First-principles data

When a Cl-on-O substitution (ClO) in foordite SnNb2O6 (8f (0.07, 0.08, 0.59)) is calculated with r²SCAN with HSE06 band edges (remark: further charges may be stable), the (1+/0) defect level below the bottom of the conduction band is 0.36 eV.
We ran r2SCAN on La2Pt15Au2 [R-3m] and found that its magnitude of the Au quadrupole coupling constant is 200 MHz and its frequency of the uppermost Au NQR line is 99.8 MHz.
We ran r²SCAN+U on CaMn2AsO4 [C2] and found that its magnitude of the As quadrupole coupling constant is 184 MHz and its frequency of the uppermost As NQR line is 96.8 MHz.
When B vacancy in Sr3BN3 [P4/mmm] is calculated with HSE06, the (2−/3−) defect level below the bottom of the conduction band is 0.04 eV.
When the 193Ir Mössbauer spectrum of Ti4FeIr [P4/mmm] is calculated with r2SCAN, the Mössbauer quadrupole splitting of iridium is -0.97 mm/s, the Vzz(Ir) is -6.30 ×10²¹ V/m² and the electric field gradient asymmetry η at the iridium nucleus is 0.00.
We ran r2SCAN on Sc4AuGaO [Cmcm] and found that its Vzz(Au) is 49.1 ×10²¹ V/m², its electric field gradient asymmetry η at the gold nucleus is 0.06, its magnitude of the Au quadrupole coupling constant is 649 MHz and its frequency of the uppermost Au NQR line is 325 MHz.
When Tl3BiSb2Te6 [C2/m] is calculated with r²SCAN+rVV10, the magnitude of the Sb quadrupole coupling constant is 9.35 MHz and the frequency of the uppermost Sb NQR line is 2.80 MHz.
We ran GW (G₀W₀@r²SCAN) on Ag2InGaSe4 [I-4] and found that its computed bandgap energy is 1.39 eV. Experimentally, AgGa0.5In0.5Se2 (alloy, I-42d) has a band gap of 1.4 eV (optical transmission edge).
When the 193Ir Mössbauer spectrum of La2RuIrGe4 [Amm2] is calculated with r2SCAN, the Mössbauer quadrupole splitting of iridium is -0.73 mm/s, the Vzz(Ir) is -4.73 ×10²¹ V/m² and the electric field gradient asymmetry η at the iridium nucleus is 0.06.
We ran r²SCAN+rVV10 on the 197Au Mössbauer spectrum of Au(AsF6)F [P21/c] and found that its Mössbauer quadrupole splitting of gold is -2.30 mm/s, its Vzz(Au) is -20.9 ×10²¹ V/m² and its electric field gradient asymmetry η at the gold nucleus is 0.47.
When Ca3Ga2Si3O12 [Ia-3d] (at a temperature of 300 K) is calculated with r2SCAN, the lattice thermal conductivity is 8.0 W m-1 K-1, the lattice thermal conductivity κL for 100 nm grains is 5.0 W m-1 K-1, the phonon thermal diffusivity is 3.0 mm²/s and the coherence contribution to lattice thermal conductivity in percent is 16.
When CaPt2B2C [I4/mmm] is calculated with r2SCAN, the Vzz(Pt) is 31.2 ×10²¹ V/m² and the electric field gradient asymmetry η at the platinum nucleus is 0.00.
When electrons as charge carriers in ZnTe [P63mc] is calculated with HSE06 + spin-orbit coupling, the maximum S²σ/τ at room temperature for abs(S) ≥ 100 μV/K is 1.4 ×10¹⁰ W/(m K² s).
We ran r²SCAN + spin-orbit coupling on NbFeCoIn [F-43m] and found that its orbital moment per Fe atom (M ∥ c) is 0.046 μB.
When 1T-TaS2/single-layer BiOCl is calculated with r²SCAN+rVV10, the vacuum-level shift ΔE_vac upon sheet adsorption is -0.022 eV.
When Sc8Ni2Zn [C2/m] is calculated with r2SCAN, the elastic constant C35 is -1.2 GPa.
When SrGaAsO [P63mc] is calculated with r2SCAN, the m* (hole polaron) is 0.65 mₑ.
When Ca2RhPt2 [Immm] is calculated with r2SCAN, the electric field gradient asymmetry η at the rhodium nucleus is 0.55.
We ran r²SCAN with HSE06 band edges on Eu on Ba's site in Ba3NF3 [P21/m] (site 2e at 0.08 0.25 0.37) and found that its (2+/1+) defect level above the top of the valence band is 0.28 eV.
We ran r2SCAN on a Cu3Ca/amorphous SiO2 stack (remark: a learned potential made the glass; the effective work function missed its lab check) and found that its work of separation W_sep without relaxation is 1.880 J m⁻².
We ran r2SCAN on LaTaN3 [C2/m] and found that its nearest-neighbour spacing d(N–N) is 1.25 angstrom, its minimum tantalum–nitrogen bond distance d_min is 2.00 angstrom and its minimum lanthanum–nitrogen bond distance d_min is 2.42 angstrom.
We ran r2SCAN on Mg5PdAu2Sn2 [P4/mbm] and found that its Vzz(Au) is 11.4 ×10²¹ V/m² and its electric field gradient asymmetry η at the gold nucleus is 0.25.
We ran r²SCAN + spin-orbit coupling on Ni2RuPt3 [Cmmm] and found that its MCA constant is 7.48 MJ/m³, its E_MCA is 1.3 meV per magnetic atom, its μ₀H_a is 40 T, its magnetic hardness parameter is 6.56 and its upper bound on (BH)_max is 43 kJ/m³.
We ran r2SCAN on the 193Ir Mössbauer spectrum of V3IrN [Cmcm] and found that its Mössbauer quadrupole splitting of iridium is 1.58 mm/s, its Vzz(Ir) is 9.85 ×10²¹ V/m² and its electric field gradient asymmetry η at the iridium nucleus is 0.50.
We ran r²SCAN with HSE06 band edges on an Al-on-Ge substitution (AlGe) in K2NiF4-type Ca2GeO4 [I4/mmm] (at the chemical potential limit most favorable to the defect) (remark: further charges may be stable) and found that its formation energy in the 0 charge state with the Fermi level at the valence band maximum is 0.38 eV and its formation energy in the -1 charge state with the Fermi level at the valence band maximum is 1.45 eV.
When a native F interstitial (F_{i}) in BaCuSF [P4/nmm] (at the chemical potential limit most favorable to the defect) is calculated with r²SCAN with HSE06 band edges (remark: further charges may be stable), the formation energy with the Fermi level at midgap is 0.70 eV.
When Ti3PtO [I4/mcm] is calculated with r2SCAN, the bulk/shear modulus ratio is 4.05.
When CdSbP [C2] is calculated with r²SCAN+rVV10, the root-mean-square displacement of Cd along one axis at 0 K is 0.047 angstrom, the root-mean-square displacement of Sb along one axis at 0 K is 0.039 angstrom and the root-mean-square displacement of P along one axis at 0 K is 0.051 angstrom.
When C15 PrPt2 is calculated with HSE06, the intrinsic carrier concentration at room temperature is 1.4e+21 cm⁻³, the intrinsic carrier concentration at 600 K is 1.4e+21 cm⁻³ and the intrinsic carrier concentration at 900 K is 1.6e+21 cm⁻³.
We ran r2SCAN on Cu2MgO4 [I41/amd] and found that its Fröhlich α (holes) is 2.57 and its stabilisation energy of the hole polaron is 147 meV.
We ran DD-RSH-CAM on a H interstitial (H_{i}) in ordered Sr0.5Ca1.5Ge [Pmc21] and found that its (1+/1−) defect level above the top of the valence band is 0.25 eV and its (1+/1−) defect level below the bottom of the conduction band is 0.51 eV.
When a neutral vacant Ti site (VTi) in TiPd2 [I4/mmm] (Ti-rich limit) is calculated with r2SCAN (remark: ends as Pd on Ti's site beside a vacancy of Pd), the total magnetic moment change ΔM is 0.0 μB.